Calculated properties

double perovskite Nd2MgTiO6 / r2SCAN+rVV10 / volume: 11.8 Å³ per atom
PbLuMn2Te8 in P4mm, tetragonal / r2SCAN+rVV10 / volume: 31.2 Å³ per atom
bismite (Bi2O3) / r2SCANh / volume: 16.7 Å³ per atom; vs experiment: volume 16.51 Å³/atom (diffraction)
Cs2ZnTe2 in Ibam, orthorhombic / HSE06 / volume: 43.7 Å³ per atom
cubic perovskite PbMoO3 in Pm-3m / r²SCAN / volume: 12.9 Å³ per atom
CoRuB2 in Cmcm, orthorhombic / r²SCAN / volume: 8.6 Å³ per atom
HgInAlTe4 in I-4, tetragonal / HSE06+D3 / volume: 32.2 Å³ per atom
CaCu4P2 in Cmmm, orthorhombic / r²SCAN / volume: 14.3 Å³ per atom
Pt2HfO6 in P-31m, trigonal / r²SCAN / volume: 11.4 Å³ per atom
Cu3Hg2Ga3Ge4Te16 in P-4, tetragonal / HSE06 / volume: 31.6 Å³ per atom
LiCu2ZnTe4 in I-42m / r2SCAN+rVV10 / volume: 26.4 Å³ per atom
KScSnS4 in C2/m, monoclinic / HSEsol / volume: 25.7 Å³ per atom